{"formula": "Fe2SbTe", "sg": "P-6m2", "case": "-1.6% uniaxial strain along [0001]", "xc": "PBEsol", "volume [Å3/atom]": 16.7}
{"formula": "B3 zinc oxide", "case": "+3% uniaxial strain along [111]", "xc": "PBEsol", "remark": "without LO-TO splitting", "highest-frequency Γ mode without LO–TO splitting [1/cm]": 378, "experiment": "ZnO (P63mc): highest zone-centre phonon = 552 cm⁻¹ (the silent B1 mode, at 10 K, by inelastic neutron scattering, on a single crystal)"}
{"formula": "Ag2CuIn", "sg": "#156", "case": "at 4 GPa", "xc": "r²SCAN", "lattice parameter a [angstrom]": 2.940, "c-axis length [angstrom]": 27.31, "calculated density [g/cm^3]": 9.603, "mean distance to the closest neighbouring atom [angstrom]": 2.754, "minimum first-shell distance around In [angstrom]": 2.724, "longest In–neighbour distance in the first coordination sphere [angstrom]": 3.035}
{"formula": "W2Se3S", "sg": "Cm", "xc": "optB88-vdW", "mh* (harmonic average over directions) [m₀]": 0.839}